Simulation summary

PBEsol predicts that a 2D sheet of Ge$_3$S$_2$Se$_4$ (remark: doubtful) has a conduction band minimum below the vacuum level of 5.79 eV.
LDA gives YCs$_3$Br$_6$ (Fm$\bar{3}$m) (at 1.5 GPa) a volume of 39.3 Å3/atom.
LDA predicts that a 2D sheet of Mo$_3$S$_4$Se$_2$ (remark: doubtful) has a hole effective mass m$_h$* harmonically averaged over directions of 0.620 m0.
r2SCAN gives a 2D sheet of SnSe (-2% biaxial strain in its plane) (remark: doubtful: it relaxed to a cell whose proportions differ from the given one's by over 8%) a conduction band minimum below the vacuum level of 3.28 eV.
PBE gives Sn$_2$Mn$_3$V$_3$ (Pm) (-1% uniaxial strain along [010]) (remark: doubtful) a calculated band gap of 0.00 eV.
MACE-MPA-0 (machine-learned potential) gives LaSc2BiO6 (R32) a formation enthalpy of -3.05 eV atom⁻¹.
r2SCAN+rVV10 predicts that LiAlI4 (P-4m2) has a formation enthalpy of -0.94 eV atom⁻¹.
SCAN predicts that magnesite (MgCO3) (R-3c) has a calculated band gap of 5.62 eV.
AM05 gives Mg$_3$Na$_2$Te$_4$ (P$\bar{4}$3m) a frequency of the lowest Γ-point optical mode (negative values denote imaginary frequencies) of 52.67 cm^-1.
PBE predicts that CdZn4S5 (R3m) has a volume of 21.4 Å3/atom.
PBE gives Ga$_2$NiLa (Cmmm) (+3.6% uniaxial strain along [010]) a volume of 20.4 Å3/atom.
MACE-MPA-0 (machine-learned potential) predicts that Zr$_2$HfSiO$_8$ (Cmm2) has a frequency of the lowest Γ-point optical mode (negative values denote imaginary frequencies) of 44.37 cm^-1.
TPSS gives Ti$_3$BaO$_6$ (P4/mmm) a calculated band gap of 0.00 eV.
PBEsol predicts that a 2D sheet of HfSeO (+0.5% biaxial strain in its plane) has a calculated band gap of 1.08 eV.
SCAN predicts that Pb$_7$S$_4$Se$_3$ (R$\bar{3}$m) (R-3m order with 14% unlike pairs) (remark: doubtful: it includes the strain energy of another functional's geometry) has a formation enthalpy of -0.61 eV atom⁻¹.
rigid-ion Morse (force field) predicts that Mg$_2$Ba$_2$Li$_2$O$_5$ (P$\bar{3}$m1) has a Hill-averaged shear modulus G$_H$ of 32.99 GPa, a polycrystalline Young's modulus (Hill) of 88.76 GPa, a second-order elastic constant C$_{11}$ of 115.7 GPa, a second-order elastic constant C$_{12}$ of 87.43 GPa, a second-order elastic constant C$_{13}$ of 68.04 GPa and a second-order elastic constant C$_{33}$ of 192.9 GPa.
PBE gives Pt5AlP (P4/mmm) a formation enthalpy of -0.62 eV atom⁻¹.
PBEsol predicts that a 2D sheet of GeSSe has a vacuum work function of 5.70 eV.
PBEsol predicts that YLaSe$_3$ (P3m1) has a frequency of the lowest Γ-point optical mode (negative values denote imaginary frequencies) of 69.99 cm^-1.
PBEsol gives RbLiTa2O6 (Pmm2) a first-shell Li bond distance (max.) of 2.085 angstrom.
revPBE gives Ni$_2$YSi$_2$ (I4/mmm) a calculated band gap of 0.00 eV.
LDA gives AlCuRbN$_2$ (P$\bar{4}$m2) (+1% biaxial strain in the (001) plane) a total magnetic moment per atom of 0.15 μ_B/atom.
HSEsol gives YSc3Al2N6 (C2) (+1% biaxial strain in the (001) plane) (remark: doubtful: the step to a band edge, which was taken from another method's bands, may not hold here) a calculated band gap of 1.56 eV.
SevenNet-l3i5 (machine-learned potential) gives Co (Fm-3m) (+1% uniaxial strain along [111]) a volume of 11.0 Å3/atom. Measurements on unstrained Co (Fm-3m) find a volume of 11.13 Å³/atom (diffraction).